Computed values

Q: What does DFT (PBEsol) give for Zr<sub>6</sub>CuSn in Pm-3?
A: The mean density of states in a window of roughly ±0.2 eV centred on E<sub>F</sub> is 0.686 states/eV per atom, the VRH shear modulus G is 57.71 GPa, the Young's modulus (Voigt–Reuss–Hill average) is 147.6 GPa, the stiffness matrix element C11 is 218.0 GPa, the stiffness matrix element C12 is 57.77 GPa and the stiffness matrix element C44 is 46.23 GPa.

Q: What does HSE06 hybrid DFT give for Ta<sub>4</sub>Ir<sub>5</sub>P<sub>5</sub> in I-4 (4 GPa)?
A: The calculated min. direct gap is 1.810 eV and the hole conductivity effective mass (directional harmonic mean) is 2.087 m_0.

Task: estimate the HSE06 hybrid DFT result for CaLa<sub>2</sub>Ag<sub>6</sub> in P6/mmm (-2.4% axial strain in the [11-20] direction).
Answer: mean atomic volume 25 Å3/atom

Task: estimate the HSE12 result for HfTi<sub>2</sub>Pd<sub>4</sub>Sb<sub>4</sub> in Ama2.
Answer: calculated min. direct gap 1.111 eV

Task: estimate the rVV10 result for C<sub>8</sub>H<sub>6</sub>N<sub>2</sub>O<sub>2</sub>Te<sub>4</sub> in P-1.
Answer: mean atomic volume 15 Å3/atom

In experiments on C8H8ClNO6 (P-1) at ambient pressure, the volume is 10.37 Å³/atom (223 K, diffraction).
Q: What does rVV10 give for C<sub>8</sub>H<sub>8</sub>ClNO<sub>6</sub> in P-1 (6 GPa)?
A: The mean atomic volume is 8 Å3/atom.

Q: What does PET-OMat-S+D3(BJ) (machine-learned potential) give for Y<sub>3</sub>Sc<sub>2</sub>Ga<sub>2</sub>N<sub>7</sub> in I4/mmm?
A: The formation energy is -1.4 eV atom⁻¹.

Task: estimate the PET-OMat-S (machine-learned potential) result for copper molybdate (CuMoO<sub>4</sub>) in P4/nbm.
Answer: lowest zone-centre optic mode frequency (negative when imaginary) -206.5 cm⁻¹